Calculated properties

| Crystal | Space group | System | Method | Remark | Result | experiment |
|---|---|---|---|---|---|---|
| InGaS2 | P-3m1 | sheet, 1 layer | PBE+D3(BJ) | - | cleavage energy 0.29 J m-2 | - |
| In3Ga3As2P3Sb | Pm | - | PET-OMat-S (machine-learned potential) | - | longitudinal sound velocity vl (polycrystalline) 4.466 km/s; speed of sound (shear waves, polycrystal) 2.550 km/s; θD from the mean sound velocity 284.5 K | - |
| Na3In2CoO6 | C2/m | (010) surface, 9.4 Å film | HSE | - | CBM depth below vacuum 2.79 eV | - |
| Ni3Si | Pm-3m | - | GGA-PBEsol | doubtful | density of states within about 0.2 eV of the Fermi energy 0.473 states/eV per atom | - |
| monoclinic GeSi5 | C2/m, No. 12 | - | DFT-LDA | - | lattice constant a 14.29 Å; unit-cell edge length b 3.832 Å; c lattice constant 9.168 Å | - |
| monoclinic Cd6SSe5 | Cm, No. 8 | neutral v_Cd center (site 2 of 6), periodic cell with 24 atoms | r2SCAN+D3(BJ) | doubtful: the moment doesn't fit the electron count, so bands are partly filled on this k-mesh | theoretical largest spacing between adjacent energy levels near the Fermi level 1.022 eV; theoretical E_LUMO − E_HOMO 0.000 eV | - |
| W2NbTaS8 | - | free-standing 2D crystal | PET-OMAD-S (machine-learned potential) | - | in-plane ⟨Y2D⟩ 97.61 N/m; mixing energy relative to isostructural NbWS4 and TaWS4 sheets -0.489 meV/atom | - |
| sphalerite ZnSe | - | - | GGA-PBE | - | lattice constant a 5.737 Å; density 5.077 g/cm3; ⟨dNN⟩ 2.484 Å; mean interatomic distance between selenium and its 4 nearest neighbouring atoms 2.484 Å | a = 5.664 Å (zincblende, 300 K), density 5.3 g/cm³ (polycrystal, hot-pressed) |
| rhombohedral GaAl3As3Bi | R3m, No. 160 | neutral v_Ga center, 32-atom cell, chemical potentials of the pure elements | WC | doubtful: it includes the strain energy of another functional's geometry | ΔEf 2.61 eV | - |
| tetragonal CdCaF4 | P4/mmm, No. 123 | - | GGA-PBE | - | E_form -3.05 eV per atom | - |
| Zr3TiN4 | Pm-3m | neutral Zr-on-Ti antisite, 32-atom cell, from the pure elements | GGA-PBE | - | ΔEf -0.40 eV | - |
| monoclinic Ge2SSe | P2_1/m, No. 11 | - | GLLB-SC | doubtful | hole eff. mass (directional harmonic avg.) 0.648 m_0 | - |
| hexagonal Zn2SSe | P6_3mc, No. 186 | (10-10) facet, film thickness 10.1 Å | PBE0@PBE | - | theoretical lowest direct bandgap 3.455 eV | - |
| Ge2Si3C3Sn2 | P3m1 | - | GGA-PBE | - | density of states within about 0.4 eV of the Fermi energy 0.092 states/eV per atom | - |
| monoclinic Si3Ge3N8 | Pm, No. 6 | - | PBE+D3(BJ) | doubtful: it includes the strain energy of another functional's geometry | ΔH_mix relative to Si3N4 (P63/m) and Ge3N4 (P63/m) 14.99 meV/atom | - |
| Ag2TaNbO6 | R-3 | neutral Nb-on-Ta antisite, 40-atom cell | GGA-PBEsol | - | theoretical largest spacing between adjacent energy levels near the Fermi level 1.270 eV; theoretical E_LUMO − E_HOMO 1.270 eV | - |
| rhombohedral Ca2NF | R-3m, No. 166 | (11-20) facet, film thickness 5.3 Å | PBE+D3 | - | valence band maximum below the vacuum level 2.75 eV | - |
| orthorhombic NbZr2CN2 | Imm2, No. 44 | (010) facet, film thickness 9.0 Å | DFT-LDA | doubtful: it includes the strain energy of another functional's geometry | surface energy γ 1.79 J m-2 | - |
| AlB2-type NbB2 | - | (10-11) facet, film thickness 12.5 Å | r²SCAN | - | density of states within about 0.2 eV of the Fermi energy 0.253 states/eV per atom | - |
| TaWMo | Fmm2 | (010) surface, 6.9 Å film | PET-OMat-S (machine-learned potential) | - | surface energy γ 2.84 J m-2 | - |
| monoclinic Ge5SnN8 | Pm, No. 6 | neutral Sn_Ge center (site 2 of 5), 28-atom cell, chemical potentials of the pure elements | PET-OMat-S (machine-learned potential) | - | ΔEf 1.42 eV | - |
| cubic Cu | Fm-3m, No. 225 | neutral C_i center, 27-atom cell, chemical potentials of the pure elements | GGA-PBEsol | doubtful | ΔEf 2.87 eV | - |
| monoclinic Ni3Te2 | P2_1/m, No. 11 | (010) facet, film thickness 5.7 Å | r²SCAN | - | density of states within about 0.2 eV of the Fermi energy 0.836 states/eV per atom | - |
| tetragonal VBiO4 | P4/nbm, No. 125 | - | GGA-PBEsol | - | average volume per atom 12.5 Å3/atom | VBiO4 (Pbcn): volume 13.51 Å³/atom (diffraction) |
| Zn6P3I2Cl | - | free-standing 2D crystal | GGA-PBE | doubtful: it includes the strain energy of another functional's geometry | mixing energy relative to isostructural Zn2PI and Zn2PCl sheets -8.671 meV/atom | - |
| trigonal MoWNb | P3m1, No. 156 | (11-20) facet, film thickness 6.7 Å | GGA-PBEsol | - | density of states within about 0.2 eV of the Fermi energy 0.981 states/eV per atom | - |
| monoclinic ZrHf2S4Se2 | C2/m, No. 12 | neutral Hf_i center, periodic cell with 27 atoms | r2SCAN+D3(BJ) | - | theoretical largest spacing between adjacent energy levels near the Fermi level 0.590 eV; theoretical E_LUMO − E_HOMO 0.000 eV | - |
| face-centered cubic Pt | - | - | PW91 | - | density of states within about 0.2 eV of the Fermi energy 1.866 states/eV per atom; mean Fermi velocity ⟨vF⟩ 4.140 10⁵ m/s | - |
| trigonal TiSiC2 | P3m1, No. 156 | N_C center (site 6 of 6), 1 of 24 replaced | r²SCAN | - | substitution energy -2.33 eV | - |
| alpha-Al2O3 | R-3c, No. 167 | (0001) facet, film thickness 4.3 Å | MACE-MPA-0 (machine-learned potential) | - | surface energy γ 1.70 J m-2 | Al2O3 (R-3c): mean surface energy 1 J/m² (from equilibrium with liquid nickel, sessile drop) |
| orthorhombic PdSeS | Pca2_1, No. 29 | Sb_Se center, 1 of 8 replaced | optB88-vdW | - | theoretical E_LUMO − E_HOMO 0.000 eV | - |
| monoclinic GeSi2N4 | P2_1/m, No. 11 | (010) facet, film thickness 4.4 Å | HSE | - | theoretical lowest direct bandgap 1.915 eV | - |